Computed values

TiS2, two-dimensional structure, +3% in-plane biaxial strain | DFT-LDA | electron affinity 5.90 eV
Cr2TiW2N5 (space group No. 156), 5% unlike-species pairs, P3m1 ordering | PET-OMat-S (machine-learned potential) | shear modulus (Hill average) 112.9 GPa | Young's modulus (Hill average) 290.8 GPa | elastic constant C11 475.2 GPa | elastic constant C12 116.6 GPa | elastic constant C13 74.12 GPa | elastic constant C33 582.9 GPa
OsF2I2 (space group Cmmm) | vdW-DF2 | net moment 0.00 μB per atom
ZnZr4In5 (space group No. 123) | GGA-PBEsol (remark: without LO-TO splitting) | top optical phonon 190 cm⁻¹
ScAl2BN4 (space group No. 10) | DFT-LDA | computed band gap 1.42 eV
FeHgO (space group No. 12), spins antiparallel between neighbouring (010) planes | r²SCAN (remark: doubtful: the cells may differ in a second way, such as a distortion that only some of them made, so their differences needn't come from the stated change) | density of states within about 0.2 eV of the Fermi level 0.236 states/eV per atom
Zr3Ti3N (space group No. 1), under 6 GPa | r²SCAN | longest distance from Zr to its first shell of neighbours 2.236 Å | change in volume -4.506 %
KMnC3N3 (space group Fm-3m) | r²SCAN | density of states within about 0.4 eV of the Fermi level 0.212 states/eV per atom | spin polarisation near the Fermi level -100 % | largest spin moment on one atom 1.481 μB
Y3C (space group No. 166), under 1.5 GPa | GGA-PBEsol | density of states within about 0.2 eV of the Fermi level 1.032 states/eV per atom | mean Fermi velocity 1.985 10⁵ m/s
PtAu5 (space group No. 189), -2% axial strain in the [1-100] direction | SOGGA | computed band gap 0.00 eV
MoSn2S5Se (space group No. 156) | HSE | density of states within about 0.2 eV of the Fermi level 0.081 states/eV per atom
ThSi2-type YSi2 (space group I41/amd) | DFT-LDA | density of states within about 0.4 eV of the Fermi level 0.427 states/eV per atom
C5H5FIN (space group No. 11) | r²SCAN+D3(BJ) | energy of formation -0.29 eV per atom
RuMnIr6 (space group P4/mmm) | PET-OMat-S (machine-learned potential) | shear modulus (Hill average) 192.8 GPa | Young's modulus (Hill average) 469.1 GPa | highest zone-centre vibration of the computed cell 235.6 cm⁻¹ | Poisson's ratio (Hill average) 0.217 | longitudinal speed of sound in a polycrystal 5.271 km/s | transverse speed of sound in a polycrystal 3.170 km/s
NiAl2Cu3 (space group No. 47) | DFT-LDA (remark: without LO-TO splitting) | top optical phonon 357 cm⁻¹
MnFe6 (space group No. 12) | GGA-PBEsol (remark: not the ground state; doubtful) | density of states within about 0.2 eV of the Fermi level 1.554 states/eV per atom | spin polarisation near the Fermi level -5.13 % | largest spin moment on one atom 0.774 μB
L12 PtNi3 (space group Pm-3m), +3% uniaxial strain along [110], other dimensions held | optPBE-vdW | net moment 0.61 μB per atom [measured: unstrained PtNi3 (Cu3Au type (L1_2), ordered, Pm-3m): saturation moment per atom 0.38 μB (annealed, ordered; extrapolated to 0 K)]
LaNi2S4 (space group No. 88), spins antiparallel between neighbouring (110) planes | HSE (remark: doubtful) | computed smallest direct gap 0.984 eV
Ba2SrY3Ag3Ga3 (space group Imm2) | HSE12 | computed band gap 0.00 eV
HfVO4 (space group C2/m), +2.4% biaxial strain in the (001) plane | HSE | volume 13.3 Å³ per atom
UFe2Si2 (space group No. 139), +2.25% biaxial strain in (001), no Poisson relaxation | SevenNet-l3i5 (machine-learned potential) | lowest optical phonon at the zone centre (negative if imaginary) 89.82 cm⁻¹
In2TiF6 (space group No. 12) | OFR2 | volume 17.0 Å³ per atom
C7H4I2Se (space group No. 11) | DD-RSH-CAM | computed band gap 2.09 eV
PbMoF6 (space group R-3m) | GGA-PBEsol | energy of formation -2.36 eV per atom
CsPbBr3 (space group No. 63), -1% axial strain in the [100] direction | r²SCAN | energy relative to the unstrained cell 0.287 meV/atom | uniaxial stress, positive in tension -0.211 GPa
C20H14N2O8 (space group No. 2), under 4 GPa | SevenNet-l3i5+D3(BJ) (machine-learned potential) | volume 7.9 Å³ per atom [measured: C20H14N2O8 (P-1) at ambient pressure: volume 9.84 Å³/atom (296 K, diffraction)]
NiAg (space group Pmma) | MACE-MPA-0 (machine-learned potential) (remark: without LO-TO splitting) | top optical phonon 202 cm⁻¹
CO2 (space group No. 60) | r²SCAN+D3(BJ) | energy relative to the Pa-3 structure 13.35 meV/atom
HfZrCo4 (space group P-3m1) | GGA-PBEsol | energy of formation -0.38 eV per atom
Sr2SnS3 (space group No. 15) | optB88-vdW (remark: doubtful) | hole mass (harmonic mean over directions) 0.569 m_e
Sc5Ag4In (space group P4/mmm) | r²SCAN | lattice constant a 3.434 Å | lattice constant c 17.39 Å | density 6.246 g/cm³ | mean distance to the nearest neighbour 2.969 Å
In6GaBi (space group No. 123), (100)-plane biaxial strain: -3% | r²SCAN | density of states within about 0.2 eV of the Fermi level 0.450 states/eV per atom | mean in-plane stress, positive in tension 0.183 GPa